When Mg4ZnSe5 (I-4m2) is calculated with PET-OMat-S (machine-learned potential), the Hill-averaged shear modulus GH is 17.05 GPa, the Young's modulus (Voigt–Reuss–Hill average) is 45.54 GPa, the c11 is 74.35 GPa, the c12 is 24.29 GPa, the c13 is 39.04 GPa and the c33 is 61.71 GPa.
We ran DFT-PBEsol on WMo2Ru5 (Fmm2) (remark: without LO-TO splitting) and found that its highest-frequency Γ mode without LO–TO splitting is 261 cm^-1.
When ZrPbO4 (I41md) is calculated with DFT-r2SCAN, the volume is 13 A^3/atom.
We ran r2SCAN+rVV10 on MgGeSb2 (I-42d) and found that its volume is 31 A^3/atom.
When CaLa2Ir (R3m) (at 6 GPa) is calculated with PET-OMat-S (machine-learned potential), the volume is 31 A^3/atom.
We ran DFT-PBEsol on Zn3InAlS6 (R3) and found that its hole effective mass (harmonic mean over directions) is 0.615 m₀, its Hill-averaged shear modulus GH is 26.18 GPa, its Young's modulus (Voigt–Reuss–Hill average) is 66.71 GPa, its c11 is 82.54 GPa, its c12 is 34.81 GPa and its c13 is 25.26 GPa.
When TiRuRh2 (P4/mmm) is calculated with DFT-r2SCAN, the density is 10.55 g/cm^3, the average nearest-neighbor distance is 2.701 Å, the lattice constant a is 3.827 Å, the lattice constant c is 3.811 Å and the average nearest-neighbor distance at the 12-coordinate Rh site is 2.702 Å.
When Hf2Pb (I4/mcm) is calculated with PET-OMat-S (machine-learned potential), the lowest optical phonon frequency at Γ (imaginary shown as negative) is -28.98 cm^-1.
When Hf2Ti2P (P-3m1) is calculated with MACE-MPA-0 (machine-learned potential), the c44 is 53.35 GPa, the VRH Poisson's ratio is 0.381, the speed of sound (longitudinal, polycrystalline) is 4.342 km/s, the polycrystalline transverse sound velocity is 1.904 km/s and the Debye characteristic temperature from elastic data is 239.2 K.
We ran mBEEF on BaZrPt (P4/nmm) and found that its average DOS within approximately ±0.2 eV of the Fermi level is 0.949 states/eV per atom.
We ran MACE-MPA-0 (machine-learned potential) on Ag4AuSn (C2) and found that its volume is 19 A^3/atom.
When CsK4CuO2S (P4/mmm) (on the lattice of RbK4CuO2S) is calculated with DFT-HSE06, the average nearest-neighbor distance is 2.462 Å and the average nearest-neighbor distance at the 2-coordinate Cs site is 2.762 Å.
Experiment gives RbI (rocksalt, Fm-3m) a band gap of 6.1 eV. When RbI (P63/mmc) is calculated with LMBJ, the calculated energy gap is 5.9 eV.
We ran MS-B86bl on chalcopyrite BeSiAs2 (I-42d) and found that its volume is 19 A^3/atom.
When AlBP2 (P-4m2) (-1.5% uniaxial strain along [110], other dimensions held) is calculated with DFT-HSE06, the calculated direct gap Eg,dir is 1.497 eV.
We ran DFT-PBEsol on Sr2CaPbTe4 (P2/m) and found that its volume is 34 A^3/atom.